formula & symmetry & system & theory & remark & result & measured \\
\hline
Sc2InAlN4 & C2/m & - & PBE & - & minimum optical phonon frequency ω$_{min}$ at the Γ point (imaginary modes negative) 143.2 cm-1; mean electronic dielectric constant ε$_{∞}$ 8.455; long-wavelength refractive index n$_{∞}$ averaged over polarisation directions 2.908 & - \\
CaCdCr$_{2}$O$_{6}$ & Pmc2$_{1}$ & - & PBE+U & - & formation enthalpy -2.17 eV per atom & - \\
CoNi$_{3}$Ge$_{4}$ & R3 & - & LDA & - & DOS at the Fermi level 0.601 states/eV per atom & - \\
AuScZn$_{2}$ & Fm$\bar{3}$m & - & PBE & - & atomic volume 16.6 A^3/atom & - \\
SrSnO3 & R-3 & -2% uniaxial strain along [0001] & MACE-MPA-0 (machine-learned potential) & - & atomic volume 15.1 A^3/atom & unstrained SrSnO3 (Pnma): volume 13.13 Å³/atom (diffraction) \\
Ca$_{2}$SbH & P$\bar{6}$m2 & at 6 GPa & optB88-vdW & - & m$_{h}$* (harmonic average over directions) 0.975 m_e & - \\
CsTi$_{2}$CP & P4mm & - & PET-OMAD-S (machine-learned potential) & without LO-TO splitting & maximum zone-center phonon frequency (no LO-TO splitting) 563 cm-1 & - \\
ordered AlP$_{0.5}$As$_{0.5}$ & P3m1 & -3% biaxial strain in the (11-20) plane & PBEsol & - & unit cell dimension a 3.870 Å; c-axis length 18.82 Å; crystallographic density D$_{x}$ 3.179 g/cm3; mean nearest-neighbour distance 2.361 Å; smallest first-neighbour distance of phosphorus 2.338 Å; longest center-to-vertex distance in the P coordination polyhedron 2.381 Å & - \\
ordered Cd$_{0.75}$Hg$_{0.25}$Te & Pm & +3% uniaxial strain along [010] & optB88-vdW & doubtful: the gap is so narrow that the bands may be crossed or inverted & calculated energy band gap 0.09 eV & Cd0.75Hg0.25Te (alloy, F-43m): optical gap 1.03 eV (film, electrodeposited, annealed at 300 C, optical absorption) \\
SiSn & P63mc & +1% biaxial strain in the (0001) plane, other dimensions held & LDA & - & E$_{strained}$ − E$_{unstrained}$ 2.581 meV atom⁻¹; mean in-plane stress (negative in compression) 1.526 GPa & - \\
Mn$_{2}$OSe & P$\bar{4}$m2 & +1% biaxial strain in the (001) plane & rVV10+U & - & largest local spin magnetic moment μ$_{spin}$ 4.325 Bohr magnetons & - \\
YHF & F-43m & on the lattice of ScHF & LDA & - & calculated energy band gap 0.00 eV & - \\